Computed values

tetragonal Pb3STe2 (space group I4/mmm), +1.6% biaxial strain in the (001) plane
functional: DFT (LDA)
theoretical energy band gap: 0.34 eV

Mo4SSe7 (space group P3m1), +2% biaxial strain in the (0001) plane, other dimensions held
functional: rev-vdW-DF2
hole conductivity effective mass (directional harmonic mean): 1.043 m₀
energy difference ΔE with respect to the unstrained lattice: 10.39 meV per atom
average in-plane stress (tensile positive): 4.149 GPa

chalcopyrite P2SnZn, +2.4% biaxial strain in the (100) plane
functional: DFT-PBEsol
c: 11.55 Å
theoretical density: 4.480 g/cm3
mean nearest-neighbour distance: 2.421 Å
minimum first-shell coordination distance d_min of Sn: 2.535 Å
longest center-to-vertex distance in the Sn coordination polyhedron: 2.537 Å
strain perpendicular to the (100) plane: -2.487 %
lab value: unstrained P2SnZn (chalcopyrite, I-42d): a = 5.65, c = 11.3 Å (298 K), density 4.52 g/cm³ (298 K, X-ray)

rhombohedral KLiNb2O6 (space group R32)
functional: DFT-PBEsol
lattice parameter along the a axis: 5.477 Å
c: 13.75 Å
theoretical density: 4.574 g/cm3
mean nearest-neighbour distance: 2.068 Å

orthorhombic Ba2O6SnTi (space group Pmm2), +0.8% uniaxial strain along [001]
functional: DFT-r2SCAN
longest center-to-vertex distance in the Ti coordination polyhedron: 2.037 Å
mean strain normal to the load axis: -0.177 %

chalcopyrite MgN2Si, +0.5% uniaxial strain along [001]
functional: HSE06@PBE
theoretical energy band gap: 4.77 eV
lab value: unstrained MgN2Si (wurtzite-type superstructure, orthorhombic, Pna21): band gap 5.6 eV (powder, X-ray absorption and emission spectroscopy)

trigonal O8Si3Sn (space group P3), at 1.5 GPa
functional: LAK
theoretical energy band gap: 4.19 eV

monoclinic Al6TaTi (space group C2/m)
functional: DFT-PBE
volume per atom: 15.9 Å³/atom

trigonal Hg3S2Se (space group P3m1)
functional: SevenNet-l3i5 (machine-learned potential)
volume per atom: 28.3 Å³/atom

tetragonal NiSi2Zr (space group P4/mmm), on the lattice of TiNiSi2
functional: WC
near-Fermi-level density of states (DOS, window half-width ≈ 0.2 eV): 0.396 states/eV per atom
average band velocity magnitude at EF: 5.144 10⁵ m/s
largest atomic spin magnetic moment: 0.000 Bohr magnetons

cubic O3SrTi, started as Pm-3m
functional: DFT (LDA)
energy relative to the P4mm phase: 0.00 meV per atom

hexagonal HfSe4Ta (space group P-6m2)
functional: PBE+D3(BJ)
theoretical density: 8.226 g/cm3
mean nearest-neighbour distance: 2.638 Å
lattice parameter along the a axis: 3.526 Å
c: 12.66 Å
mean bond length between the Hf site and its 6 nearest neighbours: 2.656 Å

CaPt5 (space group P6/mmm), +2% biaxial strain in the (11-20) plane, other dimensions held
functional: PET-OMat-S (machine-learned potential)
energy difference ΔE with respect to the unstrained lattice: 17.28 meV per atom
average in-plane stress (tensile positive): 7.104 GPa

monoclinic Au3KS2 (space group C2/m)
functional: DFT-PBE
theoretical density: 6.800 g/cm3
mean nearest-neighbour distance: 2.486 Å
lattice parameter along the a axis: 19.41 Å
lattice parameter b: 4.448 Å
c: 8.643 Å
conventional-cell β: 114.7 degrees

Ta5CrC6 (space group Cmmm)
functional: MACE-MPA-0 (machine-learned potential)
remark: without LO-TO splitting
ω_max(Γ): 642 cm⁻¹

Mo6BC3 (space group Amm2)
functional: DFT-r2SCAN
theoretical density: 9.313 g/cm3
mean nearest-neighbour distance: 2.264 Å
lattice parameter along the a axis: 2.979 Å
lattice parameter b: 8.721 Å
c: 8.544 Å
average distance from the Mo site to the atoms in its nearest-neighbour shell: 2.498 Å

Pb3GeS4 (space group Cm), at 3 GPa
functional: rev-vdW-DF2
lattice parameter along the a axis: 5.801 Å
lattice parameter b: 5.774 Å
c: 11.57 Å
theoretical density: 7.051 g/cm3
mean nearest-neighbour distance: 2.702 Å
average distance from the S site to the atoms in its nearest-neighbour shell: 2.821 Å

trigonal AlGa3N8Y4 (space group P3m1)
functional: PET-OMat-S (machine-learned potential)
volume per atom: 14.9 Å³/atom

trigonal Ga4S2SeTe (space group P3m1), +1.6% biaxial strain in the (0001) plane
functional: HSE06@PBE
theoretical energy band gap: 1.04 eV

LaIn3 (space group Pm-3m)
functional: DFT-r2SCAN
volume per atom: 27.1 Å³/atom

CoNi3Si4 (space group R3)
functional: DFT-PBE
near-Fermi-level density of states (DOS, window half-width ≈ 0.2 eV): 0.311 states/eV per atom

NiAs-type PtSb, +2% biaxial strain in the (11-20) plane, other dimensions held
functional: DFT-PBE
near-Fermi-level density of states (DOS, window half-width ≈ 0.2 eV): 0.512 states/eV per atom
average in-plane stress (tensile positive): 4.964 GPa

MgCdSTe (space group R3m), -0.5% biaxial strain in the (11-20) plane
functional: revPBE
theoretical direct band gap: 0.816 eV

K2HgO2 (space group I4/mmm), +1% uniaxial strain along [110]
functional: GW (G0W0@PBE)
theoretical direct band gap: 4.208 eV

BaMg2P2 (space group P-3m1)
functional: WC
theoretical energy band gap: 1.05 eV

S2W, 2D sheet, -1% biaxial strain in its plane
functional: DFT-PBE
mean nearest-neighbour distance: 2.413 Å
thickness between the outermost atoms: 3.166 Å
minimum first-shell coordination distance d_min of S: 2.413 Å
longest center-to-vertex distance in the S coordination polyhedron: 2.413 Å

tetragonal Al3CoNiRh (space group P4mm)
functional: BLYP
magnetic moment: 0.07 μ_B/atom

MnCoPd (space group P3m1)
functional: DFT (LDA)
near-Fermi-level density of states (DOS, window half-width ≈ 0.2 eV): 1.654 states/eV per atom
average band velocity magnitude at EF: 2.018 10⁵ m/s
electron spin polarization in an energy window around EF: -35.70 %
largest atomic spin magnetic moment: 3.130 Bohr magnetons

orthorhombic OOsSn (space group Pmn21)
functional: GW (G0W0@PBE)
theoretical energy band gap: 0.54 eV

Al2PAs (space group P-4m2), +5.4% shear strain between [100] and [001]
functional: PBE0
theoretical direct band gap: 2.661 eV

pyrite-type SnO2 (space group Pa-3), at 8 GPa
functional: DFT-PBE
effective mass of electrons: 0.15 m₀
lab value: SnO2 (P42/mnm) at ambient pressure: electron mass 0.3 m_e (density-of-states)

MoN (space group P63/mmc)
functional: DFT-PBEsol
remark: doubtful: it includes the strain energy of another functional's geometry
formation enthalpy: -0.62 eV/atom
lab value: MoN (phase not stated): formation enthalpy -17 kcal/mol